1. orthorhombic NiDyGe (space group No. 62): r2SCAN meta-GGA plasma frequency along the a axis 3.2 eV, plasma frequency along the b axis 4.2 eV, plasma energy along the c axis 3.3 eV
2. hexagonal PdSrP (space group No. 194): r2SCAN meta-GGA plasma frequency 4.8 eV, Fermi-surface rms of the electron group velocity 0.66 ×10⁶ m/s, total DOS at the Fermi level (both spins) 0.45 per eV per atom, electron-phonon coupling strength 0.47, electron-phonon coupling parameter for transport 0.55, median phonon energy weighted by α_tr²F(ω)/ω 13 meV
3. hexagonal AuPdSr<sub>2</sub>As<sub>2</sub> (space group No. 187): r2SCAN meta-GGA plasma frequency 3.6 eV, Fermi-surface rms of the electron group velocity 0.79 ×10⁶ m/s, logarithmic average phonon frequency ω<sub>log</sub> 12 meV, ħω̄_2 16 meV, λ⟨ω²⟩ 58 meV², median phonon energy weighted by α²F(ω)/ω 12 meV
4. Ni8Ge2B3 (space group Pmmn): GGA-PBEsol plasma frequency 2.8 eV, Fermi-surface rms of the electron group velocity 0.35 ×10⁶ m/s, total DOS at the Fermi level (both spins) 0.24 per eV per atom, electron-phonon coupling strength 0.16, electron-phonon coupling parameter for transport 0.17, median phonon energy weighted by α_tr²F(ω)/ω 20 meV
5. cubic AlMo<sub>6</sub>Ge (space group No. 200): r2SCAN meta-GGA plasma frequency 5.1 eV, Fermi-surface rms of the electron group velocity 0.53 ×10⁶ m/s, logarithmic average phonon frequency ω<sub>log</sub> 23 meV, ħω̄_2 25 meV, λ⟨ω²⟩ 300 meV², median phonon energy weighted by α²F(ω)/ω 23 meV
6. hexagonal MoHfAs (space group No. 189): PBEsol + SOC plasma frequency 2.2 eV, Fermi-surface rms of the electron group velocity 0.28 ×10⁶ m/s, total DOS at the Fermi level (both spins) 0.39 per eV per atom, electron-phonon coupling strength 0.29, electron-phonon coupling parameter for transport 0.30, median phonon energy weighted by α_tr²F(ω)/ω 18 meV
7. Pb (space group Fm-3m): r2SCAN meta-GGA plasma frequency 9.4 eV, Fermi-surface rms of the electron group velocity 1.46 ×10⁶ m/s, total DOS at the Fermi level (both spins) 0.49 per eV per atom, electron-phonon coupling strength 1.63, electron-phonon coupling parameter for transport 1.47, median phonon energy weighted by α_tr²F(ω)/ω 4.6 meV [measured: plasma energy = 7.36 eV (from a Drude fit to permittivity), electron–phonon coupling constant = 1.55 (approximate)]
8. orthorhombic Sn<sub>5</sub>Y<sub>2</sub> (space group No. 59): r2SCAN meta-GGA plasma frequency 4.6 eV, Fermi-surface rms of the electron group velocity 0.72 ×10⁶ m/s, total DOS at the Fermi level (both spins) 0.40 per eV per atom, electron-phonon coupling strength 0.43, electron-phonon coupling parameter for transport 0.46, median phonon energy weighted by α_tr²F(ω)/ω 13 meV
9. orthorhombic Mo<sub>2</sub>BC (space group No. 63): r2SCAN meta-GGA (remark: Its bands change steeply within kT of the Fermi level, as in a semimetal, so the values depend strongly on where the functional puts the bands' edges) plasma frequency along the a axis 5.6 eV, plasma frequency along the b axis 3.2 eV, plasma energy along the c axis 5.5 eV
10. orthorhombic AgSe<sub>2</sub> (space group No. 58): r2SCAN meta-GGA plasma frequency along the a axis 5.1 eV, plasma frequency along the b axis 4.1 eV, plasma energy along the c axis 4.4 eV
11. inverse perovskite Nd3InN: r2SCAN meta-GGA plasma frequency 3.2 eV, Fermi-surface rms of the electron group velocity 0.53 ×10⁶ m/s, logarithmic average phonon frequency ω<sub>log</sub> 15 meV, ħω̄_2 24 meV, λ⟨ω²⟩ 150 meV², median phonon energy weighted by α²F(ω)/ω 13 meV
12. hexagonal In<sub>3</sub>Rh<sub>2</sub>Hf<sub>3</sub> (space group No. 189): r2SCAN meta-GGA plasma frequency 3.7 eV, Fermi-surface rms of the electron group velocity 0.50 ×10⁶ m/s, logarithmic average phonon frequency ω<sub>log</sub> 12 meV, ħω̄_2 14 meV, λ⟨ω²⟩ 61 meV², median phonon energy weighted by α²F(ω)/ω 12 meV
13. Heusler AlZrCu<sub>2</sub> (space group No. 225): r2SCAN meta-GGA plasma frequency 5.5 eV, Fermi-surface rms of the electron group velocity 0.75 ×10⁶ m/s, total DOS at the Fermi level (both spins) 0.31 per eV per atom, electron-phonon coupling strength 0.38, electron-phonon coupling parameter for transport 0.44, median phonon energy weighted by α_tr²F(ω)/ω 9.8 meV
14. tetragonal Nb<sub>5</sub>S<sub>4</sub> (space group No. 87): r2SCAN meta-GGA plasma frequency 3.1 eV, Fermi-surface rms of the electron group velocity 0.36 ×10⁶ m/s, logarithmic average phonon frequency ω<sub>log</sub> 18 meV, ħω̄_2 23 meV, λ⟨ω²⟩ 400 meV², median phonon energy weighted by α²F(ω)/ω 19 meV
15. cubic InAgY<sub>2</sub> (space group No. 225): r2SCAN meta-GGA plasma frequency 2.9 eV, Fermi-surface rms of the electron group velocity 0.37 ×10⁶ m/s, total DOS at the Fermi level (both spins) 0.62 per eV per atom, electron-phonon coupling strength 0.38, electron-phonon coupling parameter for transport 0.41, median phonon energy weighted by α_tr²F(ω)/ω 5.9 meV
16. tetragonal AlZnIr<sub>2</sub> (space group No. 123): r2SCAN meta-GGA plasma frequency 6.9 eV, Fermi-surface rms of the electron group velocity 1.07 ×10⁶ m/s, logarithmic average phonon frequency ω<sub>log</sub> 16 meV, ħω̄_2 22 meV, λ⟨ω²⟩ 58 meV², median phonon energy weighted by α²F(ω)/ω 15 meV